First-principles data

Formula & Space group & System & Functional & Volume [Å³/atom] & measured \\
\hline
tantalum cobalt aluminum arsenide Ta2Co2AlAs & Pmn21 & - & DFT (PBEsol) & 15 & - \\
copper hydride CuH & Fm-3m & - & DFT-LDA & 7 & CuH (P63mc): volume 8.36 Å³/atom (diffraction) \\
NbRu2Ni & P4/mmm & -2.4% biaxial strain in the (100) plane & r2SCAN meta-GGA & 13 & - \\
NaIO3 & Pm-3m & - & PBEsol+U & 14 & NaIO3 (Pna21): volume 14.94 Å³/atom (diffraction) \\
BaAg2PbSi & I4mm & - & r2SCAN meta-GGA & 25 & - \\
indium gallium nitride InGaN2 & P-3m1 & - & r2SCAN meta-GGA & 13 & - \\
CdPbSeTe & P3m1 & - & revTPSS & 37 & - \\
intermetallic Cu2RhAl3 & P4/mmm & - & DFT (PBEsol) & 13 & - \\
MgAuB4 & P6/mmm & - & HSE06 hybrid DFT & 10 & - \\
LaSeF & P63/mmc & +2% biaxial strain in the (0001) plane & r2SCAN+D3(BJ) & 21 & - \\
DyInSe2 & R-3m & - & SevenNet-0 (machine-learned potential) & 29 & - \\
hafnium tantalum cobalt silicide HfTaCoSi2 & I-4m2 & - & DFT (PBEsol) & 15 & - \\
TaAs2 & C2/m & -1% biaxial strain in the (001) plane & DFT (PBEsol) & 17 & - \\
KBiSTe & P21/m & - & PET-OMAD-S+D3(BJ) (machine-learned potential) & 29 & - \\
Zn3Hg3Se4Te2 & P3m1 & under biaxial strain of +2% in the (0001) plane & r2SCAN meta-GGA & 29 & - \\
CsTaCl3 & P63/mmc & - & r2SCAN meta-GGA & 28 & - \\
magnesium cadmium zinc selenide Mg2Cd2ZnSe5 & Imm2 & - & r2SCAN meta-GGA & 26 & - \\
Be4Cd2Se3Te3 & P3m1 & - & GAM & 25 & - \\
intermetallic Ti3Cr5 & Cmmm & - & PET-OMat-S (machine-learned potential) & 14 & - \\
cubic perovskite TiBaO3 & - & - & DFT-LDA & 12 & volume 12.86 Å³/atom (diffraction) \\
AgTaO3 & C2/m & at 3 GPa & CHGNet 0.3.0 (machine-learned potential) & 13 & AgTaO3 (R3c) at ambient pressure: volume 12.10 Å³/atom (diffraction) \\
intermetallic MgIn2Ga & I-4m2 & - & MACE-MPA-0 (machine-learned potential) & 23 & - \\
platinum aluminum germanide Pt7AlGe2 & I4/mmm & - & DFT (PBEsol) & 16 & - \\
zinc blende CdTe & F-43m & - & HSE06 hybrid DFT & 35 & volume 34.01 Å³/atom (diffraction) \\
Ag2I4BrCl & Pm & - & HSE06 hybrid DFT & 38 & - \\
WTi2S2Se4 & P3m1 & - & r2SCAN+D3(BJ) & 21 & - \\
intermetallic CaYAg2Sn2 & P-3m1 & - & DFT (PBEsol) & 24 & - \\
In4NPSb2 & R3m & - & DFT (PBEsol) & 27 & - \\
C7H4I2Se & P21/m & - & r2SCAN+D3(BJ) & 16 & - \\
intermetallic Hf3Pd2In3 & P-62m & - & r2SCAN meta-GGA & 20 & - \\
potassium gold cadmium sulfide KAuCdS2 & P2/c & +0.5% axial strain in the [100] direction & HSE06 hybrid DFT & 27 & - \\
Hf6N6TeS2 & P-31m & - & PET-MAD-S 1.6 (machine-learned potential) & 15 & - \\